Computed values

monoclinic K3InH2F4 [#12]; DFT-PBEsol; V/N 17.8 Å3/atom
γ′-TiCo3, -3% isotropic strain within the (110) plane; DFT (LDA); mean density of states in a window of roughly ±0.2 eV centred on EF 1.297 states/eV per atom; Fermi velocity averaged over the Fermi surface 2.532 10⁵ m/s; largest local spin magnetic moment μ_spin 0.000 Bohr magnetons; E_strain 32.74 meV/atom; mean biaxial stress (tension positive) -17.02 GPa
tetragonal In2AlSe4 [#82]; DFT-r2SCAN; mass density 4.632 g/cc; mean nearest-neighbour distance 2.489 Å
tetragonal Ba2CuBr6 [#139]; TPSS (remark: doubtful: it includes the strain energy of another functional's geometry); heat of formation -1.63 eV per atom
trigonal Ti2MoSe2Te4 [#156]; rev-vdW-DF2; mean density of states in a window of roughly ±0.2 eV centred on EF 0.511 states/eV per atom
rhombohedral Zn2V3MnO8 [#166], -0.75% isotropic strain within the (0001) plane; MACE-MPA-0 (machine-learned potential); V/N 11.2 Å3/atom
cubic Mn6FeGaC2 [#225]; DFT-r2SCAN (remark: doubtful); heat of formation -0.08 eV per atom
tetragonal MgCu2SiS4 [#121]; DFT-r2SCAN; lowest optical phonon frequency at Γ (imaginary shown as negative) 81.80 cm^-1
cubic Cs2RuF6 [#225]; LAK (remark: doubtful: it includes the strain energy of another functional's geometry); heat of formation -2.71 eV per atom
orthorhombic Ga4CO4 [#36]; DFT (LDA); electron effective mass 0.27 m0
rhombohedral LiZnIn2 [#166]; DFT-HSE06 (remark: without LO-TO splitting); ω_max(Γ) 319 cm^-1
trigonal Sn8Ge7Si [#156], +1.5% isotropic strain within the (11-20) plane; GFN1-xTB (tight binding); E_strain 3.152 meV/atom; mean biaxial stress (tension positive) 1.302 GPa
trigonal NbW2S3Se3 [#156]; SCAN+rVV10; mean density of states in a window of roughly ±0.2 eV centred on EF 0.298 states/eV per atom
MnNi3S4 [P-43m]; PET-OMat-S (machine-learned potential); Voigt–Reuss–Hill shear modulus 21.90 GPa; VRH-averaged elastic modulus E 57.35 GPa; elastic constant C11 95.45 GPa; elastic constant C12 27.40 GPa; elastic constant C44 16.19 GPa; Poisson's ratio from the Hill-averaged bulk and shear moduli 0.309
hexagonal Y6NiGe2 [#189], -2% isotropic strain within the (10-10) plane; DFT-r2SCAN; mean density of states in a window of roughly ±0.2 eV centred on EF 1.306 states/eV per atom; E_strain 4.828 meV/atom; mean biaxial stress (tension positive) -1.573 GPa
rhombohedral PtPdSb4 [#166]; DFT-PBEsol; V/N 23.3 Å3/atom
rhombohedral Al5N2As3 [#160]; DFT-HSE06; calculated band gap 0.00 eV
tetragonal Ti4N5 [#87], +5.4% shear deformation between [110] and [001]; DFT (LDA); calculated band gap 0.00 eV
orthorhombic C5H5BrClN [#29], 2 GPa; rVV10; V/N 11.2 Å3/atom [lab value: C5H5BrClN (Pca21) at ambient pressure: volume 12.89 Å³/atom (297 K, diffraction)]
rhombohedral Al5PSb4 [#160], +1.5% isotropic strain within the (0001) plane; DFT-r2SCAN; hole effective mass (harmonic mean over directions) 0.222 m0; E_strain 4.931 meV/atom; mean biaxial stress (tension positive) 1.863 GPa
orthorhombic tridymite (SiO2) [#20], +1.8% shear deformation between [001] and [100]; DFT-r2SCAN; E_strain 0.590 meV/atom; shearing stress 0.493 GPa
trigonal InGa3P3Sb [#156]; DFT-r2SCAN; elastic constant C44 33.75 GPa; Poisson's ratio from the Hill-averaged bulk and shear moduli 0.259; calculated Vickers hardness (empirical relation) 6.059 GPa; longitudinal sound velocity vl (polycrystalline) 5.109 km s⁻¹; polycrystalline shear wave velocity 2.914 km s⁻¹; Debye temperature (elastic) 335.9 K
tetragonal Ti2Fe2Rh2GaAl [#115]; BEEF-vdW; V/N 13.4 Å3/atom
Ru2Ge [P-62m]; SCAN+rVV10; V/N 14.0 Å3/atom
orthorhombic K2SnAs2 [#72]; DFT-PBEsol; heat of formation -0.39 eV per atom
monoclinic BiCrBr6 [#5]; AM05+U+SOC; magnetic moment per atom 0.38 μB/atom
hexagonal InAlO3 [#194]; DFT-PBEsol; a-axis lattice constant 3.256 Å; c 11.91 Å; mass density 5.767 g/cc; mean nearest-neighbour distance 1.940 Å
orthorhombic Ti2I5Br [#38]; rev-vdW-DF2; mean density of states in a window of roughly ±0.2 eV centred on EF 0.751 states/eV per atom
orthorhombic Pb2SeS3 [#26]; DFT-r2SCAN; a-axis lattice constant 7.613 Å; lattice parameter b 6.244 Å; c 6.226 Å; mass density 6.615 g/cc; mean nearest-neighbour distance 2.462 Å
trigonal Hg2Be4SeTe5 [#156]; WC; heat of formation -0.25 eV per atom
monoclinic Mg2SO4 [#13]; LDA+U; hole effective mass (harmonic mean over directions) 0.464 m0
YInC3N6 [Cm]; PET-OMAD-S (machine-learned potential); V/N 12.0 Å3/atom